Q: What does DFT-LDA give for Ge3Si3N8 (space group Imm2)?
A: The theoretical direct gap E_g,dir is 1.902 eV.

Q: What does rev-vdW-DF2 give for WMoTe4 (space group Pmma) (remark: doubtful)?
A: The directionally averaged hole effective mass (harmonic mean) is 1.374 m0.

Q: What does GGA-PBE give for Fe2CoNi (space group P4/mmm)?
A: The DOS within ~0.2 eV of E_F is 1.203 states/eV per atom, the spin polarization P close to the Fermi level is -73.04 % and the largest single-site spin moment (m_max) is 2.821 Bohr magnetons.

Q: What does rSCAN give for WTiCSi (space group R3m)?
A: The DOS within ~0.2 eV of E_F is 0.684 states/eV per atom and the Fermi-surface average of v_F is 3.937 10⁵ m/s.

Task: estimate the HSE06@PBE result for MoSTe (space group R3m).
Answer: theoretical direct gap E_g,dir 2.026 eV

Task: estimate the DFT-LDA result for CrCTe (space group Pmn21) (+2% biaxial strain in the (010) plane).
Answer: DOS within ~0.2 eV of E_F 0.316 states/eV per atom, spin polarization P close to the Fermi level 73.80 % and largest single-site spin moment (m_max) 2.579 Bohr magnetons

Task: estimate the MACE-MPA-0 (machine-learned potential) result for CdSn3O4 (space group P3m1) (remark: without LO-TO splitting).
Answer: highest optical phonon frequency at Γ 424 1/cm

Experiment gives ZnSe (F-43m) a bulk modulus of 61.8 GPa.
Q: What does GGA-PBE give for ZnSe?
A: The bulk elastic modulus is 57 GPa.

Q: What does GGA-PBE give for InGa3Sb4 (space group R3m)?
A: The lowest q = 0 optical phonon frequency ν_opt (minus sign if imaginary) is 30.13 1/cm.

Q: What does GGA-PBE give for TaVO5 (space group P2/m)?
A: The ΔE_f is -2.47 eV/atom.

Task: estimate the DFT-LDA result for SiIn (space group I-4m2).
Answer: volume per atom 20.3 Å3/atom

Q: What does rVV10 give for Ta2Si4C5 (space group R-3m)?
A: The mass per unit volume is 6.980 g/cm3, the mean nearest-neighbour distance is 1.970 Å, the a is 3.100 Å, the unit-cell parameter c is 45.82 Å and the ⟨d⟩ from the Ta site to its 6 NNs is 2.333 Å.

As measured, LiAsSe2 (Cc) has a volume of 21.74 Å³/atom (100 K, diffraction).
Task: estimate the GGA-PBEsol result for LiAsSe2 (space group R-3m).
Answer: volume per atom 19.9 Å3/atom

Task: estimate the GGA-PBEsol result for Cs6CoZnCl10 (space group I-42m).
Answer: volume per atom 33.1 Å3/atom

Q: What does GGA-PBE give for MoAg (space group Cmmm)?
A: The DOS within ~0.2 eV of E_F is 0.674 states/eV per atom and the Fermi-surface average of v_F is 5.652 10⁵ m/s.

Q: What does MACE-MPA-0 (machine-learned potential) give for rutile TiO2 (space group P42/mnm) (+1% biaxial strain in the (001) plane)?
A: The lowest q = 0 optical phonon frequency ν_opt (minus sign if imaginary) is -120.5 1/cm.

Task: estimate the GGA-PBEsol result for SnWO5 (space group Cm) (-0.75% biaxial strain in the (001) plane).
Answer: energy relative to the unstrained structure 1.249 meV per atom and average in-plane normal stress (+ tensile, − compressive) -2.192 GPa

Q: What does GGA-PBE give for LiNbO3-type ZnGeO3 (space group R3c)?
A: The directionally averaged hole effective mass (harmonic mean) is 2.440 m0.

Q: What does PBE+D3(BJ) give for MgSn2O3 (space group P21/m)?
A: The shortest Mg–neighbor distance in the first coordination shell is 1.986 Å and the largest Mg–ligand distance in the first coordination shell is 2.030 Å.

Experimentally, unstrained TaC (Fm-3m) has a volume of 11.04 Å³/atom (diffraction).
Q: What does PET-MAD-S 1.6 (machine-learned potential) give for rocksalt TaC (space group Fm-3m) (+1% uniaxial strain parallel to [111])?
A: The volume per atom is 11.1 Å3/atom.

Q: What does PET-MAD-S 1.6 (machine-learned potential) give for PdAu2In2Sb (space group P-4m2)?
A: The ΔE_f is -0.12 eV/atom.

Q: What does GGA-PBEsol give for TiRuSi (space group Pnma)?
A: The ΔE_f is -0.85 eV/atom.

Q: What does r²SCAN give for Ba3Zr2TiO9 (space group P4/mmm) (+1% strain along [110], no Poisson relaxation)?
A: The energy relative to the unstrained structure is 1.084 meV per atom and the uniaxial stress (tension positive) is 2.968 GPa.

Q: What does GGA-PBE give for MnFe2 (space group Fmmm) ((010) in-plane biaxial strain of +1.6%, no out-of-plane cell relaxation) (remark: doubtful)?
A: The energy relative to the unstrained structure is 8.446 meV per atom.